formula; space group; system; expt.; method; remark; result
NiPt; R-3m, No. 166; -1.2% [0001] uniaxial strain; -; MACE-MPA-0 (machine-learned potential); -; "ΔE vs. the undeformed cell 1.657 meV atom⁻¹; axial stress under uniaxial loading (tensile positive) -3.293 GPa"
BiAs3Se2Te4; -; 2D slab; -; DFT-PBE; -; minimum optical phonon frequency ω_min at the Γ point (imaginary modes negative) 32.80 1/cm
MoReSe4; -; 2D slab, cell parameters taken from MoReS4; -; DFT-PBEsol; -; D(E) averaged from about 0.2 eV below to about 0.2 eV above E_F 0.374 states/eV per atom
Hg2SnSe2Te; I4/mmm, No. 139; cell parameters taken from Pb2SnSe2Te; -; DFT (LDA); -; calculated electronic band gap 0.00 eV
GST-124; -; 2D slab; -; DFT (r2SCAN); doubtful; ionization potential (IP) 4.68 eV
V4Hf2C5; R-3m, No. 166; -; -; DFT-PBEsol; -; volume 11.2 Å³/atom
γ-gallium(II) selenide; R3m, No. 160; +2.4% equibiaxial strain in (0001), other strain components zero; unstrained GaSe (R3m): band gap 2.0 eV; r2SCAN+D3(BJ); -; calculated direct gap E_g,dir 0.948 eV
AlB3N2P2; -; sheet, +1.5% biaxial strain in its plane; -; DFT-PBEsol; doubtful; electron affinity (EA) 3.74 eV
CaHgOS; P6_3mc, No. 186; -; -; DFT-PBEsol; without LO-TO splitting; highest Γ-point phonon frequency 512 1/cm
Ta3AlC2; P63/mmc; -0.75% uniaxial strain along [0001]; -; DFT-PBEsol; -; calculated electronic band gap 0.00 eV
Hg4ZnSeTe4; I-4; -; -; Stillinger-Weber (force field); without LO-TO splitting; highest Γ-point phonon frequency 252 1/cm
WC; P63mc; +2.4% biaxial strain in the (0001) plane; -; DFT (LDA); -; "D(E) averaged from about 0.2 eV below to about 0.2 eV above E_F 0.449 states/eV per atom; ΔE vs. the undeformed cell 25.01 meV atom⁻¹; average in-plane stress (tensile positive) 14.52 GPa"
yttrium monoiodide; P-3m1, No. 164; -; -; DFT (r2SCAN); -; "D(E) averaged from about 0.2 eV below to about 0.2 eV above E_F 1.450 states/eV per atom; average band velocity magnitude at E_F 1.979 10⁵ m/s"
ordered Ta0.5Nb0.5Ir; P4/mmm, No. 123; biaxially strained by +0.8% in the (001) plane; -; DFT-PBEsol; without LO-TO splitting; highest Γ-point phonon frequency 226 1/cm
ZrNb3N4; R-3m; -; -; PET-MAD-S 1.6 (machine-learned potential); -; "G_Hill 86.91 GPa; Young's modulus (Voigt–Reuss–Hill average) 232.5 GPa; elastic constant C11 351.2 GPa; elastic constant C12 151.0 GPa; elastic constant C13 209.5 GPa; elastic constant C33 305.2 GPa"
Cu2AuGa; Fm-3m, No. 225; -; -; PET-OMat-S (machine-learned potential); -; minimum optical phonon frequency ω_min at the Γ point (imaginary modes negative) 115.2 1/cm